Simulation summary

Crystal; Space group; System; expt.; Functional; Remark; Result
monoclinic Ge5Si11; Cm; Si-site P (P_Si) (site 11 of 11), 1 out of 22; -; PBEsol; -; "calculated widest DOS gap near the Fermi level EF 0.242 eV; calculated energy separation between the highest filled and lowest empty states 0.000 eV"
rhombohedral AgBa2IO6; R-3; -; -; PBEsol; doubtful: the result may have an error that comes from the set-up or the analysis; calculated widest DOS gap near the Fermi level EF 0.446 eV
rhombohedral lanthanum zirconium oxide (La4Zr3O12); R-3; -; -; PBEsol; -; "calculated widest DOS gap near the Fermi level EF 3.953 eV; calculated energy separation between the highest filled and lowest empty states 3.953 eV"
wolframite-type MgMoO4; P2/c; V substituting for Mo, 1 in 4; undoped MgMoO4 (C2/m): band gap 4.97 eV (single crystal, optical absorption edge); SOGGA; -; "calculated widest DOS gap near the Fermi level EF 2.366 eV; calculated energy separation between the highest filled and lowest empty states 0.000 eV"
tetragonal magnesium cadmium zinc sulfide (MgCdZn6S8); P-42m; neutral missing S atom (v_S) (next to 1 Cd and 3 Zn), supercell size: 32 atoms; -; SOGGA; -; "calculated widest DOS gap near the Fermi level EF 1.504 eV; calculated energy separation between the highest filled and lowest empty states 1.504 eV"
rhombohedral indium telluride (In7Te10); R32; Te-site Ti (Ti_Te) (site 5 of 5), 1 out of 20; -; r2SCAN; -; "calculated widest DOS gap near the Fermi level EF 0.574 eV; calculated energy separation between the highest filled and lowest empty states 0.574 eV"
orthorhombic strontium vanadium oxide (SrV3O7); Pmmn; -; -; r2SCAN; -; "calculated widest DOS gap near the Fermi level EF 1.412 eV; calculated energy separation between the highest filled and lowest empty states 1.412 eV"
K2YSbS4; P2/m; -; -; ωB97X; -; "calculated widest DOS gap near the Fermi level EF 6.745 eV; calculated energy separation between the highest filled and lowest empty states 6.745 eV"